First-principles data

We ran SevenNet-l3i5 (machine-learned potential) on PbCdS2 [P3m1, trigonal] (external pressure of 4.5 GPa) and found that its volume is 27.9 Å³ per atom.
When Ba2TiSnO6 [Pmm2, orthorhombic] (under biaxial strain of +1.2% in the (100) plane) is calculated with MACE-MPA-0 (machine-learned potential), the volume is 14.2 Å³ per atom.
When Sr2HfNbO6 [P4/mmm, tetragonal] is calculated with DFT-PBE, the volume is 13.8 Å³ per atom.
We ran DFT-r2SCAN on MgNiO2 [R-3m, rhombohedral] and found that its volume is 9.1 Å³ per atom.
We ran SevenNet-0 (machine-learned potential) on ScInSi2O7 [C2] (at 3 GPa) and found that its volume is 11.9 Å³ per atom.
We ran DFT-PBE on InAg7O4 [C2/m, monoclinic] and found that its volume is 19.3 Å³ per atom.
When rutile NbO2 [P42/mnm, tetragonal] is calculated with DFT-r2SCAN, the volume is 11.8 Å³ per atom. In the lab, NbO2 (I41/a) shows a volume of 11.72 Å³/atom (diffraction).
When WP [P-6m2, hexagonal] (external pressure of 2.5 GPa) is calculated with DFT-PBEsol, the volume is 14.1 Å³ per atom. Experimentally, WP (Pnma) at ambient pressure has a volume of 14.39 Å³/atom (diffraction).
We ran SevenNet-0 (machine-learned potential) on In2GeSiO7 [Cm, monoclinic] (under biaxial strain of -2% in the (001) plane) and found that its volume is 12.7 Å³ per atom.
When ordered CdS0.75Se0.25 [Amm2, orthorhombic] (uniaxially strained by +3% along [010]) is calculated with AM05, the volume is 25.7 Å³ per atom.
We ran PET-OMat-S (machine-learned potential) on TiCd [P4/nmm, tetragonal] and found that its volume is 19.3 Å³ per atom. Experimentally, it has a volume of 18.88 Å³/atom (diffraction).
We ran BLYP on Si and found that its volume is 21.7 Å³ per atom. In experiments on it, the volume is 20.02 Å³/atom (298 K, diffraction).
When hexagonal La2O3 [P-3m1] (-2.4% biaxial strain in the (0001) plane) is calculated with DFT-PBE, the volume is 16.5 Å³ per atom. As measured, unstrained La2O3 (Ia-3) has a volume of 18.62 Å³/atom (diffraction).
When In7AlP7As [Pm] (+1% biaxial strain in the (001) plane) is calculated with MACE-MPA-0 (machine-learned potential), the volume is 26.5 Å³ per atom.
We ran TPSS on fluorite-type CoSi2 [Fm-3m] and found that its volume is 12.5 Å³ per atom. Experiment gives it a volume of 12.87 Å³/atom (diffraction).
When NiAs-type MoN [P63/mmc] (+0.75% biaxial strain in the (11-20) plane) is calculated with DFT-r2SCAN, the volume is 10.1 Å³ per atom. Experimentally, unstrained MoN (P63mc) has a volume of 10.01 Å³/atom (diffraction).
We ran DFT-r2SCAN on C [R-3, rhombohedral] and found that its volume is 5.6 Å³ per atom. When C (Fd-3m) is measured, the volume is 5.67 Å³/atom (313 K, diffraction).
We ran DFT-PBEsol on LiInSnO4 [Pmc21] and found that its volume is 11.7 Å³ per atom.
When ordered Hf0.25Zr0.5Ti0.25O2 [I-4, tetragonal] is calculated with MACE-MPA-0 (machine-learned potential), the volume is 11.4 Å³ per atom.
When Gd2CO5 [Cmcm] is calculated with PBE+U, the volume is 13.0 Å³ per atom.
We ran DFT (LDA) on ordered In0.5Al0.5P0.5Sb0.5 [Pmm2, orthorhombic] (uniaxially strained by -2% along [001]) and found that its volume is 26.1 Å³ per atom.
When HfVMoSi6 [P2, monoclinic] is calculated with PET-MAD-S 1.6 (machine-learned potential), the volume is 13.8 Å³ per atom.
We ran PW91 on half-Heusler TiNiSn and found that its volume is 17.6 Å³ per atom. When it is measured, the volume is 17.44 Å³/atom (diffraction).
When ZrN [P63/mmc, hexagonal] is calculated with DFT (LDA), the volume is 12.1 Å³ per atom. Measurements on ZrN (Fm-3m) find a volume of 11.99 Å³/atom (diffraction).